Simulation summary

LiSbTe₂ (R3m, No. 160) / GGA-PBE / volume 36.9 Å³/atom
Nb₂O₂F₃ (C2/c, No. 15), (001) biaxial strain, ε = +1% / PET-MAD-S 1.6 (machine-learned potential) / volume 13.0 Å³/atom; vs experimental value: unstrained Nb2O2F3 (C2/c): volume 12.79 Å³/atom (296 K, diffraction)
GaBP₂ (P3m1, No. 156) / GGA-PBE / volume 16.3 Å³/atom
Mn₂SeSO₈ (Amm2, No. 38), (001) biaxial strain, ε = +1% / r²SCAN / volume 12.7 Å³/atom
ZnCd2Hg3S3Te3 (Cm) / r²SCAN / volume 29.3 Å³/atom
RuCrCl₃Br₃ (R3, No. 146) / rev-vdW-DF2 / volume 23.8 Å³/atom
SnTiBa₂O₆ (P4/mmm, No. 123), +2.4% uniaxial deformation along [001] / GGA-PBE / volume 14.0 Å³/atom
MoFe (Cmme), -1% uniaxial strain along [100] / GGA-PBEsol / volume 13.2 Å³/atom
MnCuO₃ (R-3, No. 148) / PBE+U / volume 10.1 Å³/atom
ordered InSb₀.₆As₀.₄ (I-4m2, No. 119) / SCAN / volume 32.1 Å³/atom
PdTe2 (P-3m1), at 1.5 GPa / MACE-MPA-0 (machine-learned potential) / volume 24.6 Å³/atom; vs experimental value: PdTe2 (P-3m1) at ambient pressure: volume 23.90 Å³/atom (113 K, diffraction)
TaWAl (P-6m2) / r²SCAN / volume 16.8 Å³/atom
VGe₃ (Pm-3n, No. 223), -1.5% uniaxial deformation along [111] / CHGNet 0.3.0 (machine-learned potential) / volume 17.0 Å³/atom
PtMnTe₂ (Imm2, No. 44), (001) biaxial strain, ε = +2.4% / PET-OMat-S (machine-learned potential) / volume 22.7 Å³/atom
HfSiO₄ (Cmmm, No. 65) / CHGNet 0.3.0 (machine-learned potential) / volume 10.3 Å³/atom; vs experimental value: HfSiO4 (I41/amd): volume 10.73 Å³/atom (diffraction)
Al₂VTi₃C₂ (P3m1, No. 156), (0001) biaxial strain, ε = +2% / GGA-PBEsol / volume 13.5 Å³/atom